Q: What does DFT (PBEsol) give for NiPt₂ (P-3m1) (compare: elements)?
A: The V_PBEsol is 13.71 A^3/atom, the PBEsol formation enthalpy ΔHf at 0 K is -0.031 eV atom⁻¹ and the largest magnetic moment on any atom in GGA-PBEsol is 0.73 μB.

Q: What does DFT (PBEsol) give for MnIrSi₂ (Fm-3m) (compare: mixture)?
A: The V_PBEsol is 11.78 A^3/atom and the PBEsol formation enthalpy ΔHf at 0 K is -0.535 eV atom⁻¹.

Task: estimate the DFT (PBEsol) result for NaHg₂ (P6/mmm) (compare: elements).
Answer: V_PBEsol 23.35 A^3/atom and PBEsol formation enthalpy ΔHf at 0 K -0.265 eV atom⁻¹
As measured, it has a volume of 23.58 Å³/atom (diffraction) and a formation enthalpy of -75.32 kJ/mol (powder, calorimetry).

Task: estimate the DFT (PBEsol) result for Zr₂TiVN₄ (R-3m) (compare: mixture).
Answer: V_PBEsol 10.37 A^3/atom, PBEsol formation enthalpy ΔHf at 0 K -1.676 eV atom⁻¹ and largest magnetic moment on any atom in GGA-PBEsol 0.82 μB

Task: estimate the DFT (PBEsol) result for TiSi2-type titanium digermanide (compare: mixture).
Answer: V_PBEsol 15.49 A^3/atom and PBEsol formation enthalpy ΔHf at 0 K -0.519 eV atom⁻¹
In the lab, TiGe2 (Fddd) shows a volume of 15.97 Å³/atom (diffraction).

Q: What does DFT (PBEsol) give for LiYTe₅ (Cmcm) (compare: mixture)?
A: The V_PBEsol is 34.19 A^3/atom and the PBEsol formation enthalpy ΔHf at 0 K is -0.689 eV atom⁻¹.

Q: What does DFT (PBEsol) give for copper(II) selenide (P6₃mc) (compare: structure)?
A: The V_PBEsol is 19.59 A^3/atom and the PBEsol formation enthalpy ΔHf at 0 K is -0.091 eV atom⁻¹.
In the lab, CuSe (P63/mmc) shows a volume of 19.31 Å³/atom (diffraction) and a formation enthalpy of -39.5 kJ/mol (298 K).

Q: What does DFT (PBEsol) give for La₆AgSb₅ (C2/m) (compare: mixture)?
A: The V_PBEsol is 33.14 A^3/atom and the PBEsol formation enthalpy ΔHf at 0 K is -1.038 eV atom⁻¹.

Q: What does DFT (PBEsol) give for ZnMnN2 (P3m1) (compare: mixture)?
A: The V_PBEsol is 9.69 A^3/atom, the PBEsol formation enthalpy ΔHf at 0 K is -0.122 eV atom⁻¹ and the largest magnetic moment on any atom in GGA-PBEsol is 2.41 μB.

Task: estimate the DFT (PBEsol) result for SrNi₇Al₈ (R3m) (compare: mixture).
Answer: V_PBEsol 14.23 A^3/atom and PBEsol formation enthalpy ΔHf at 0 K -0.567 eV atom⁻¹

Q: What does DFT (PBEsol) give for CuNbSe2 (Pnnm) (compare: mixture)?
A: The V_PBEsol is 18.15 A^3/atom and the PBEsol formation enthalpy ΔHf at 0 K is -0.643 eV atom⁻¹.

Task: estimate the DFT (PBEsol) result for NaCe₂Y₅Th₂N₁₀ (P3m1) (compare: mixture).
Answer: V_PBEsol 15.31 A^3/atom, PBEsol formation enthalpy ΔHf at 0 K -1.579 eV atom⁻¹ and largest magnetic moment on any atom in GGA-PBEsol 0.15 μB